compound  symmetry  case  theory  remark  result  experimental value
Ta2Nb4Al7  R-3m  -  SevenNet-l3i5 (machine-learned potential)  -  Voigt–Reuss–Hill shear modulus 59.19 GPa; Young's modulus E in the Hill approximation 157.9 GPa; C11 246.9 GPa; C12 125.5 GPa; C13 101.8 GPa; C33 274.3 GPa  -
GaNbO4  P2/c  -  hybrid DFT (HSE06)  -  calculated Eg (direct) 4.898 eV  -
monoclinic Cu9Ca2Sr  C2/m  -  DFT (r2SCAN)  -  volume per atom 16.3 A^3/atom  -
Sn3O4  Pbam  (100) surface, 18.2 Å film  SCAN+rVV10  doubtful: it includes the strain energy of another functional's geometry  surface energy 0.45 J m⁻²  -
monoclinic Au2Ba8P  C2/m  (110)-oriented surface, 15.9 Å film  r2SCAN+D3(BJ)-ATM  -  DOS within ~0.2 eV of EF 1.030 states/eV per atom  -
Os2AlInO8  P-1  -  WC  doubtful: it includes the strain energy of another functional's geometry  formation energy -1.54 eV per atom  -
Fr2PdBr6  Fm-3m  (111) surface, 18.6 Å film  PET-MAD-S 1.6+D3(BJ) (machine-learned potential)  -  surface energy 0.21 J m⁻²  -
ZnAs2F12  P-1  sheet, 2 layers  rVV10  -  ionization potential 10.69 eV  -
orthorhombic CrCa3N3  Cmcm  -  DFT (PBEsol)  -  volume per atom 15.0 A^3/atom  volume 15.72 Å³/atom (diffraction)
ZnLaAs2  -  (100)-oriented slab, about 8 Å thick (on the ordered crystal's own axes), with Mg for the outermost Zn  vdW-DF-cx  -  vacuum work function 3.79 eV  -
cubic CuAuYMg  F-43m  -  DFT (PBEsol)  -  volume per atom 18.9 A^3/atom  -
NiSr2O3Cl  -  (100)-oriented slab, about 8 Å thick, with Mn for the outermost Ni  DFT (r2SCAN)  -  E_vac − E_CBM 4.01 eV  -
MnSb2  Pa-3  (111) surface, 3.7 Å film  DFT (r2SCAN)  -  DOS within ~0.4 eV of EF 0.446 states/eV per atom; spin polarisation of the electronic states near the Fermi level -28.44 %; largest local spin magnetic moment μ_spin 3.839 μB  -
cubic NiIrY2  Fm-3m  (110)-oriented surface, 7.1 Å film  DFT (PBEsol)  -  vacuum work function 3.52 eV  -
β-osmium tetraphosphide  -  -  B3LYP  -  median of the optical transition energies 5.748 eV  -
InAg3Ba  -  (100)-oriented slab, about 8 Å thick  DFT (PBEsol)  -  lattice constant a 4.998 Å; lattice constant b 10.08 Å; average nearest-neighbor distance 2.841 Å; out-of-plane distance between the outermost atoms 5.352 Å  -
monoclinic Mg12S10TeSe  C2  -  DFT (r2SCAN)  -  mixing enthalpy with respect to C222 Mg6S5Se and C222 Mg6S5Te 1.123 meV per atom  -
rhombohedral RhMg2Sr  R3m  Zn_Mg defect (site 1 of 2), 1 in 16  hybrid DFT (HSE06)  -  DOS within ~0.4 eV of EF 0.390 states/eV per atom  -
LaNiGe3  I4mm  -  DFT (LDA)  doubtful: it includes the strain energy of another functional's geometry  formation energy -0.68 eV per atom  -
rhombohedral InTi2N  R-3m  (11-20)-oriented surface, 7.7 Å film  DFT (r2SCAN)  -  surface energy 1.79 J m⁻²  -
tetragonal VTaO5  P4/nmm  Ti_V defect, 1 in 4  DFT (PBEsol)  -  total spin magnetic moment of the cell 0.925 μB; largest local spin magnetic moment μ_spin 0.078 μB  -
hexagonal CuPdBa2P2  P-6m2  (11-20)-oriented surface, 6.2 Å film  DFT (r2SCAN)  -  average nearest-neighbor distance 2.587 Å; film thickness (nucleus to nucleus) 4.450 Å; smallest interatomic separation 2.246 Å  -
rhombohedral InZn2Sr  R3m  (11-20)-oriented surface, 4.4 Å film  PET-OMat-S (machine-learned potential)  -  surface energy 0.58 J m⁻²  -
cubic RhTlFr2F6  Fm-3m  (110)-oriented surface, 6.5 Å film  r2SCAN+SOC  -  ionization potential 4.90 eV  -
rhombohedral Sn3S4Se2  R3  -  rVV10  without LO-TO splitting  maximum zone-center phonon frequency (no LO-TO splitting) 294 cm⁻¹  -
cubic IrPbNaH6  F-43m  -  DFT (PBEsol)  -  compression modulus 44 GPa  -
tetragonal NiRh2Mg  I-4m2  neutral V_Rh defect (site 2 of 2), 32-atom cell, from the pure elements  DFT (r2SCAN)  -  defect formation energy 1.37 eV  -
monoclinic Bi2Ba4O  P21/m  neutral V_Bi defect (8-fold site), 28-atom cell  PBEsol0  doubtful: the k-mesh, or the interpolation on it, may be too coarse  calculated largest eigenvalue gap in the neighborhood of the Fermi level 0.878 eV; calculated gap between the highest occupied and lowest unoccupied levels 0.878 eV  -
monoclinic Pd8SbSe2  C2/m  (110)-oriented surface, 7.7 Å film  DFT (LDA)  -  vacuum work function 4.95 eV  -
monoclinic NbMo2TiC4  C2/m  (010)-oriented surface, 7.7 Å film  WC  -  calculated band gap Eg 0.00 eV  -
hexagonal SnPdZr  P63/mmc  -  r2SCAN+D3(BJ)  -  DOS within ~0.2 eV of EF 0.652 states/eV per atom  -
monoclinic SnAlZr10Sb4  C2  neutral Sb_i defect, 32-atom cell, from the pure elements  DFT (PBEsol)  -  defect formation energy 3.26 eV  -